Calculated properties

ordered Ga₀.₇₅Al₀.₂₅N (Cm), ε_biax = -2% in the (010) plane / PBE / cell volume per atom: 11 Å3/atom
α-quartz SiO2 (P3221) / LDA / cell volume per atom: 12 Å3/atom; vs lab value: volume 12.57 Å³/atom (diffraction)
LuScF₆ (P3̄m1) / PBE / cell volume per atom: 13 Å3/atom
Sn₂SiGe₃ (Imm2), ε_biax = -1% in the (001) plane / GFN1-xTB (tight binding) / cell volume per atom: 26 Å3/atom
Ruddlesden–Popper Ba₃Zr₂O₇ / r2SCAN / cell volume per atom: 16 Å3/atom
1T-TaSe2 (P-3m1) / r²SCAN+rVV10 / cell volume per atom: 22 Å3/atom; vs lab value: TaSe2 (P63/mmc): volume 21.58 Å³/atom (diffraction)
Ge₇C (Cm) / PET-OMat-S (machine-learned potential) / cell volume per atom: 20 Å3/atom
YAl₃O₆ (R3), uniaxial strain ε = +0.8% along [0001] / PET-OMAD-S (machine-learned potential) / cell volume per atom: 10 Å3/atom
Hf₂WTaO₈ (Cmmm), ε_biax = -3% in the (001) plane / LDA / cell volume per atom: 11 Å3/atom
Ag₂InGe (Fm3̄m) / PBE / cell volume per atom: 20 Å3/atom
LuGaO₃ (C2/m) / PBEsol / cell volume per atom: 13 Å3/atom
wurtzite gallium bismide (P6₃mc), at a pressure of 2 GPa / r2SCAN / cell volume per atom: 31 Å3/atom
ordered Si₀.₆₂₅Ge₀.₃₇₅ (P4̄3m), at a pressure of 2 GPa / PET-MAD-S 1.6 (machine-learned potential) / cell volume per atom: 21 Å3/atom
Sr₂HfPbO₆ (Amm2) / r2SCAN / cell volume per atom: 15 Å3/atom
In₂GaP₂As (P3m1) / PBE+D3(BJ) / cell volume per atom: 25 Å3/atom
Pb₃ZrSn₂O₉ (Amm2) / PBEsol / cell volume per atom: 14 Å3/atom